| Crystal | Space group | System | Functional | Remark | Result | lab value |
|---|---|---|---|---|---|---|
| FrK2NbO4 | I-42m | - | DFT-PBEsol | - | cell volume per atom 21.5 Å³ per atom | - |
| Zr4FeGa | P4/mcc | neutral missing Zr atom, 24-atom supercell, elemental reference states | DFT (LDA) | doubtful: it includes the strain energy of another functional's geometry | formation energy E_f 3.23 eV | - |
| IrO2 (iridium oxide) | P42/mnm | - | MACE-MPA-0 (machine-learned potential) | - | second-order elastic constant C44 99.91 GPa; Voigt-Reuss-Hill Poisson ratio ν_VRH 0.356 | - |
| Mg3Zn8Al | R3m | Ge substituting for Al, 1 in 4 | DFT-PBEsol | doubtful | density of states N(E) averaged over approximately EF ± 0.4 eV 0.270 states/eV per atom | - |
| VRh | P4/mmm | Ni substituting for Rh, 1 in 16 | HSE12s | doubtful: the cells may differ in a second way, such as a distortion that only some of them made, so their differences needn't come from the stated change | density of states N(E) averaged over approximately EF ± 0.4 eV 0.754 states/eV per atom | - |
| Ti5In4 | I4/mmm | - | DFT (LDA) | doubtful: it includes the strain energy of another functional's geometry | formation energy -0.16 eV atom⁻¹ | - |
| LiFeSn2O6 (001) surface | C2/c | 5.5 Å slab | PET-OMat-S (machine-learned potential) | not the ground state | surface energy per unit area 0.98 J/m^2 | - |
| PtCu2 | P-3m1 | (11-20) surface, 5.3 Å film | EV93 | - | WF 4.09 eV | - |
| MgZn3W4O16 | C2 | - | hybrid DFT (HSE06) | - | ρ_calc 7.577 g/cc; average nearest-neighbour interatomic distance 1.869 Å; lattice parameter a 9.403 Å; lattice parameter b 11.46 Å; c-axis lattice parameter 6.768 Å; conventional unit cell angle β 133.3 ° | - |
| TaW2MoSi8 | C2/m | neutral C interstitial, 36-atom cell | DFT-PBEsol | - | density of states N(E) averaged over approximately EF ± 0.4 eV 0.231 states/eV per atom | - |
| Sc3TiIr4 | P4/mmm | - | DFT (r2SCAN) | - | density of states N(E) averaged over approximately EF ± 0.4 eV 0.474 states/eV per atom | - |
| tetragonal H6PNO4 | - | Sb incorporated on the P sublattice, substituted fraction x = 1/4 | vdW-DF-cx | doubtful: it includes the strain energy of another functional's geometry | substitutional energy 5.03 eV | - |
| FeCo4NiPd2 | Cm | - | BEEF-vdW | - | density of states N(E) averaged over approximately EF ± 0.4 eV 1.053 states/eV per atom; spin polarization near EF -72.69 %; largest single-site spin moment (m_max) 2.840 Bohr magnetons | - |
| Ca2Ag (110) surface | Pnma | 7.1 Å slab | hybrid DFT (HSE06) | - | density of states N(E) averaged over approximately EF ± 0.2 eV 0.705 states/eV per atom | - |
| MgCu5 (100) surface | C2/m | 11.6 Å slab | WC | doubtful: it includes the strain energy of another functional's geometry | surface energy per unit area 2.17 J/m^2 | - |
| Ga5Al2As7 | Imm2 | - | WC | - | calculated widest DOS gap near the Fermi level EF 0.780 eV; calculated E_gap (HOMO-LUMO) 0.780 eV | - |
| TiNi5Si | P4/mmm | - | DFT (LDA) | - | density of states N(E) averaged over approximately EF ± 0.4 eV 0.397 states/eV per atom | - |
| HgZn4S5 | I-4 | neutral missing S atom (next to 1 Hg and 3 Zn), calculated in a cell of 30 atoms | DD-PBE0 | - | calculated widest DOS gap near the Fermi level EF 3.122 eV; calculated E_gap (HOMO-LUMO) 3.122 eV | - |
| Ca2ScAl2Se6 | C2 | - | AM05 | - | density of states N(E) averaged over approximately EF ± 0.4 eV 0.332 states/eV per atom | - |
| Pd8AgTe2 | C2/m | - | PET-MAD-S 1.6 (machine-learned potential) | without LO-TO splitting | highest-frequency Γ mode without LO–TO splitting 206 cm^-1 | - |
| NiGa5 | I4/mcm | Cu incorporated on the Ni sublattice, substituted fraction x = 1/4 | r2SCAN+rVV10 | doubtful | density of states N(E) averaged over approximately EF ± 0.4 eV 0.210 states/eV per atom | - |
| Co2Te2ClBr | Pmm2 | ultrathin sheet, 2-layer slab | HISS | - | largest single-site spin moment (m_max) 0.993 Bohr magnetons | - |
| Sc2ZrCo3 | P-3m1 | Ni incorporated on the Co sublattice (next to 4 Sc and 4 Zr), substituted fraction x = 1/18 | DFT-PBEsol | - | spin polarization near EF 9.55 % | - |
| Cd6SSe2Te3 | P-4m2 | - | hybrid DFT (HSE06) | - | calculated widest DOS gap near the Fermi level EF 1.331 eV; calculated E_gap (HOMO-LUMO) 1.331 eV | - |
| HfZr2TiS8 | P1 | Se incorporated on the S sublattice (site 8 of 8), substituted fraction x = 1/16 | r2SCAN+rVV10 | doubtful: it includes the strain energy of another functional's geometry | substitutional energy 0.51 eV | - |
| K2NaScF6 | - | film, in (100) orientation,, around 12 Å in thickness | DFT (r2SCAN) | - | ionization energy 7.12 eV | - |
| BeZn2Te3 | P3m1 | - | DFT (r2SCAN) | - | formation energy -0.51 eV atom⁻¹ | - |
| Nb5Te4 | I4/m | - | DFT-PBEsol | - | cell volume per atom 21.3 Å³ per atom | volume 21.63 Å³/atom (diffraction) |
| epsilon1-copper germanide (100) surface | - | 4.2 Å slab | DFT-PBEsol | - | surface energy per unit area 1.17 J/m^2 | - |
| Sn3Si4C3 | Cm | - | DFT (r2SCAN) | - | cell volume per atom 16.4 Å³ per atom | - |
| antiperovskite Y3AlC | - | Hg incorporated on the Al sublattice, substituted fraction x = 1/8 | DFT (r2SCAN) | - | substitutional energy 0.14 eV | - |
| Zr3C2Sn | P63/mmc | Sc incorporated on the Zr sublattice (3-fold site), substituted fraction x = 1/18 | DFT-PBEsol | - | density of states N(E) averaged over approximately EF ± 0.4 eV 0.250 states/eV per atom | - |